First-principles data

When ordered In<sub>0.75</sub>Al<sub>0.25</sub>Sb<sub>0.5</sub>As<sub>0.5</sub> (C2) ((100) in-plane biaxial strain of -0.8%) is calculated with DFT (r2SCAN), the strain energy E<sub>s</sub> is 0.949 meV per atom and the avg. in-plane stress (+ = tension) is -0.630 GPa. We ran PET-OMAD-S (machine-learned potential) on Li8WO6 (R-3) and found that its volume is 8.4 Å^3/atom. When HfTi<sub>2</sub>N<sub>3</sub> (C2/m) ((001) in-plane biaxial strain of +3%) is calculated with DFT (PBEsol), the largest Ti–ligand distance in the first coordination shell is 2.327 Å and the strain perpendicular to the (001) plane is -1.857 %. We ran DFT (PBEsol) on a two-dimensional structure of ordered GeS<sub>0.5</sub>Se<sub>0.5</sub> and found that its hole conductivity effective mass (directional harmonic mean) is 0.173 m₀ and its mean in-plane stiffness (2D Young's modulus) is 40.72 N/m. We ran TPSS on In<sub>4</sub>CN<sub>3</sub> (Pm-3m) (in the Zr<sub>4</sub>CN<sub>3</sub> lattice) and found that its near-Fermi-level density of states (DOS, window half-width ≈ 0.2 eV) is 0.312 states/eV per atom. We ran DFT-LDA on Pt<sub>6</sub>GaPb (P4/mmm) and found that its near-Fermi-level density of states (DOS, window half-width ≈ 0.2 eV) is 0.512 states/eV per atom. We ran DFT (PBE) on NiI<sub>2</sub> (C2/m) (-0.8% [100] uniaxial strain) and found that its largest atomic spin magnetic moment is 1.271 Bohr magnetons. Experimentally, unstrained NiI2 (C2/m) has an ordered moment of 1.6 μB (for Ni, 4.2 K). When ordered In<sub>0.5</sub>Ga<sub>0.5</sub>Se (P-3m1) ((0001) in-plane biaxial strain of -1.2%) is calculated with DFT-LDA, the hole conductivity effective mass (directional harmonic mean) is 0.173 m₀, the strain energy E<sub>s</sub> is 2.642 meV per atom and the avg. in-plane stress (+ = tension) is -1.278 GPa. When ordered Ga<sub>1.5</sub>Al<sub>0.5</sub>O<sub>3</sub> (Cm) ((001) in-plane biaxial strain of +1.5%) is calculated with HSE06@PBE, the computed E<sub>g</sub>^dir is 4.291 eV. In the lab, Ga1.5Al0.5O3 (alloy, monoclinic beta, C2/m) shows a band gap of 5.15 eV (film, XPS energy loss onset). When W3Ag2 (Fmmm) (+1.2% biaxial strain in the (100) plane) is calculated with PET-MAD-S 1.6 (machine-learned potential), the strain energy E<sub>s</sub> is 3.473 meV per atom and the avg. in-plane stress (+ = tension) is 2.795 GPa. We ran PBE+D3+SOC on ordered CdSn<sub>0.5</sub>Ge<sub>0.5</sub>O<sub>3</sub> (R3) ((0001) in-plane biaxial strain of -1%) and found that its hole conductivity effective mass (directional harmonic mean) is 1.911 m₀. When PtNi<sub>3</sub>SiGe<sub>3</sub> (Pm) ((001) in-plane biaxial strain of -2%) is calculated with SCAN, the computed band gap is 0.00 eV. We ran SCAN on CsLiClI (R3m) and found that its computed E<sub>g</sub>^dir is 4.136 eV. When ScZnAlC<sub>2</sub> (P-4m2) (under an applied pressure of 12 GPa) is calculated with MACE-MPA-0 (machine-learned potential), the volume is 12.5 Å^3/atom. We ran GW (G₀W₀@PBE) on ordered Sn<sub>0.75</sub>Ge<sub>0.25</sub>O (Cm) (under an applied pressure of 8 GPa) and found that its computed E<sub>g</sub>^dir is 1.785 eV. We ran DFT (PBEsol) on AlZrTaC<sub>3</sub> (C2) and found that its near-Fermi-level density of states (DOS, window half-width ≈ 0.4 eV) is 0.186 states/eV per atom. We ran PET-OMat-S (machine-learned potential) on SnGeS2 (Cm) and found that its E<sub>form</sub> is -0.32 eV per atom. We ran rev-vdW-DF2 on BiMnO<sub>2</sub>S (Fmm2) and found that its magnetization M is 0.00 Bohr magnetons per atom. We ran PET-OMat-S (machine-learned potential) on ordered Si<sub>3.5</sub>Ge<sub>0.5</sub>C<sub>3</sub> (Imm2) and found that its volume is 11.6 Å^3/atom. We ran EAM (force field) on FeCoPtNi (Pmmm) and found that its volume is 11.7 Å^3/atom. When Fe<sub>5</sub>Co<sub>4</sub>Pd (P4/mmm) is calculated with PET-OMat-S (machine-learned potential), the volume is 12.0 Å^3/atom. We ran DFT (r2SCAN) on LuFe4P12 (Im-3) (remark: doubtful) and found that its near-Fermi-level density of states (DOS, window half-width ≈ 0.4 eV) is 0.262 states/eV per atom. We ran DFT (r2SCAN) on Al<sub>6</sub>N<sub>5</sub>As (Cm) and found that its E<sub>form</sub> is -1.20 eV per atom. We ran DFT (PBE) on a freestanding sheet of aluminum chloride (under an in-plane biaxial strain of +2%) and found that its ionization energy is 8.04 eV.